Crystal; Symmetry; System; Method; Remark; Calculated band gap [eV]; expt.
SrRhHgGa2; P4/mmm; -; HSE06; -; 0.00; -
xenon; Im-3m; at 1 GPa; HSE06+D3; -; 7.44; Xe (solid) at ambient pressure: band gap 9.28 eV (Wannier exciton series limit, exciton absorption spectra)
C2H6Mg; P21/c; -; r²SCAN+D3(BJ); -; 4.11; -
C2N4O4Te3; C2/c; -; optB86b-vdW; -; 0.71; -
Rh2CuAl3; P4/mmm; -; SCAN; -; 0.00; -
La4Sc3InO12; P-1; on the lattice of La4InGa3O12; HSE06; -; 6.08; -
RuMoS4Cl; P4/nmm; -; HSE06; -; 0.00; -
Sc3AlN4; P21/m; -; HSE06; -; 1.30; -
Pb7SnTe8; Fm-3m; -; mBJ; -; 0.81; -
MnAl2TiO6; R3; +0.5% biaxial strain in the (0001) plane; LC-ωPBE; not the ground state; 8.84; -
C10H24N2O4; C2/m; -; HLE16; -; 4.01; -
RuPd5; C2/m; -0.8% uniaxial strain along [100]; PBEsol; -; 0.00; -
SrCuAsF; P4/nmm; -; HSEsol; -; 0.00; -
zirconium trisulfide; P21/m; -1.5% uniaxial strain along [001]; SCAN0; -; 2.94; unstrained ZrS3 (P21/m): band gap 1.91 eV
CaAgSb; Pnma; +1.5% biaxial strain in the (001) plane, other dimensions held; HSE06; -; 0.52; -
Zn6Hg2S6TeSe; Imm2; +1.6% biaxial strain in the (001) plane; revPBE0; -; 2.42; -
corundum-type Mg4Ta2O9; -; at 3 GPa; TPSSh; -; 5.38; -
ScGa3N4; P-43m; on the lattice of ScAl3N4; WC; -; 2.66; -
IrTeBr; C2/m; -; DSH; -; 1.60; -
orthorhombic silicon disulfide; -; +2% uniaxial strain along [001], other dimensions held; HSE06+D3; -; 4.10; -
Li8Ge; I4/mmm; -; WC; -; 0.00; -
Zr3W2; I4/mmm; +1.6% uniaxial strain along [001]; HSE03; -; 0.00; -
BeZnSeTe; Pmm2; -3% biaxial strain in the (010) plane; TASK; -; 2.20; -
Zn2ScPN4; I-4; on the lattice of Zn2GaPN4; RS-DDH; -; 3.39; -
AsNi2GaO6; R3; -; vdW-DF-cx+U; -; 1.98; -
Ga2Sb4N3P3; P3m1; on the lattice of Ga2Al4N3P3; HSEsol; -; 0.00; -
Ti8Si2C3N; Cm; +3% shear strain between [001] and [010]; HSEsol; -; 0.00; -
Si13C; Imm2; -; HSE06; -; 0.47; -
Ga3AlSe3S; P3m1; at 3 GPa; LDA (VWN); -; 0.74; -
GePb4C4Sn; I-4; -; HSE06; -; 0.00; -
VAu2; Cmcm; +1.2% biaxial strain in the (010) plane; vdW-DF2; -; 0.00; -
ZrTiIr6; Fm-3m; +1.6% uniaxial strain along [001], other dimensions held; TM; -; 0.00; -